takedaite (calcium orthoborate) by DFT (r2SCAN) → net spin moment 0.0 Bohr magnetons per atom
SrAl2O4 (P21) by hybrid DFT (HSE06) → computed band gap 5.9 eV [measured: band gap = 6.5 eV]
AlTi2C MAX phase (P63/mmc) by DFT (PBEsol) → square-wire resistivity ρ (w = 8 nm, T = 300 K) 16.8 μΩ-cm
In2AgAsTe2 (I-4m2) by HSE06+D3 → computed band gap 0.7 eV
ZrTe4 (P21/m), temperature: 300, grain: 50 by Boltzmann equation in PET-MAD, on a structure that the potential relaxed and DFT didn't → mean LTC in 50 nm grains at 300 K from Boltzmann transport calculations using a machine-learned force field 0.88 W/(m·K)
HfNb2C3 (P-3m1) by Meep, on r2SCAN → extinction ratio of the wire-grid polariser at a wavelength of 193 nm 25.2 dB, transmittance of the wire-grid polariser at a wavelength of 193 nm 31 %
Y3Ca (P-6m2) by r2SCAN+rVV10 → bulk modulus 34 GPa
BiSb3Te6 (R3m) by r2SCAN's bands fitted to HSE06's (with spin-orbit coupling) → energy gap Eg of the band structure used, at the HSE06+SOC level 0.12 eV